Simulation summary

According to revTPSS, zinc-blende GeSi has a volume of 21.5 Å³ per atom. According to PBE+U, Rb3CoO3 (P21/c) has a volume of 20.8 Å³ per atom. At the DFT-PBE level, AlB₂Fe₂ MAB phase (-0.5% biaxial strain in the (100) plane) shows a volume of 9.1 Å³ per atom. Measurements on unstrained AlB2Fe2 (Cmmm) find a volume of 9.28 Å³/atom (diffraction). At the DFT-PBE level, rock-salt NZr (Fm3̄m) shows a volume of 12.1 Å³ per atom. Measurements on NZr (Fm-3m) find a volume of 11.99 Å³/atom (diffraction). According to DFT-PBEsol, C15 Al₂Ca has a volume of 20.9 Å³ per atom. In the lab, it shows a volume of 21.49 Å³/atom (diffraction). According to DFT-PBEsol, AsLuO₆Pb₂ (P4/mmm) (at 10 GPa) has a volume of 12.6 Å³ per atom. At the GFN1-xTB (tight binding) level, C₆PbSi₅ (P3m1) shows a volume of 12.1 Å³ per atom. At the rev-vdW-DF2 level, BiGeSb₃Te₇ (P3m1) shows a volume of 32.0 Å³ per atom. According to CHGNet 0.3.0 (machine-learned potential), BaIrO3 (Pm-3m) has a volume of 13.6 Å³ per atom. Measurements on it find a volume of 13.79 Å³/atom (diffraction). At the PBE+D3(BJ) level, S₂SeTeZr₂ (Pm) shows a volume of 24.3 Å³ per atom. According to DFT-PBEsol, GeO₄Sn (Cmmm) (+3% uniaxial strain along [100]) has a volume of 11.0 Å³ per atom. According to MACE-MPA-0 (machine-learned potential), Hf₃NbO₈ (Amm2) has a volume of 11.2 Å³ per atom. At the PBE+D3(BJ) level, alpha-Cl₃CsPb (at 2 GPa) shows a volume of 33.8 Å³ per atom. Measurements on Cl3CsPb (Pm-3m) at ambient pressure find a volume of 35.22 Å³/atom (diffraction). At the SevenNet-l3i5 (machine-learned potential) level, GaLuO₃ (P6₃cm) shows a volume of 12.0 Å³ per atom. According to DFT-PBEsol, BIn₂OZr₄ (P3̄m1) (at 6 GPa) has a volume of 17.3 Å³ per atom. At the PW91 level, Co₃GeIrSi₃ (R3) (at 7.5 GPa) shows a volume of 11.7 Å³ per atom. According to PW91, CaCu5-type Co₅La has a volume of 14.5 Å³ per atom. Measurements on it find a volume of 14.96 Å³/atom (diffraction). At the EAM (force field) level, Co₂Fe₂Ni₃Pt (P4mm) (-3% uniaxial strain along [001]) shows a volume of 11.4 Å³ per atom. According to DFT (r2SCAN), C15 V₂Zr (Fd3̄m) (-1.2% biaxial strain in the (001) plane) has a volume of 16.4 Å³ per atom. Experimentally, unstrained V2Zr (Fd-3m) has a volume of 17.23 Å³/atom (diffraction). According to PBE+D4, InGa4Al3Sb8 (R3m) (at 2 GPa) has a volume of 28.7 Å³ per atom. At the GFN1-xTB (tight binding) level, GeSi4C4Sn (P3m1) (-2% biaxial strain in the (10-10) plane) shows a volume of 13.2 Å³ per atom. At the DFT-PBEsol level, Cd2SSe (P63mc) (remark: doubtful) shows a volume of 26.3 Å³ per atom. At the DFT-PBEsol level, LaRu₃Si₂ (P6/mmm) (-2.4% biaxial strain in the (0001) plane) shows a volume of 16.0 Å³ per atom. When unstrained LaRu3Si2 (P63/m) is measured, the volume is 16.55 Å³/atom (diffraction). At the DFT-PBE level, ScAlN2 (Pna21) shows a volume of 12.3 Å³ per atom. According to DFT-PBE, GeN₄OSeSi₃ (P1) has a volume of 13.4 Å³ per atom. According to PET-MAD-S 1.6 (machine-learned potential), SnIn2Se4 (I-4m2) has a volume of 26.5 Å³ per atom. According to non-SCC DFTB (tight binding), orthorhombic tridymite (SiO2) (C2221) (+1.6% uniaxial strain along [100]) has a volume of 14.2 Å³ per atom. In experiments on unstrained SiO2 (C2221), the volume is 15.08 Å³/atom (diffraction). At the DFT-PBEsol level, GeSnTa₂ (P6̄m2) shows a volume of 26.5 Å³ per atom. At the DFT-PBEsol level, BaO₁₈W₆ (P6mm) (-1.5% biaxial strain in the (0001) plane) shows a volume of 14.1 Å³ per atom. At the GFN1-xTB (tight binding) level, NbMoS3Se (P3m1) (at 3 GPa) shows a volume of 16.5 Å³ per atom. According to DFT-PBEsol, MnMoN₂ (P6̄m2) has a volume of 9.0 Å³ per atom. At the MACE-MPA-0 (machine-learned potential) level, HfO₆Sr₂Zr (P4/m) shows a volume of 14.2 Å³ per atom.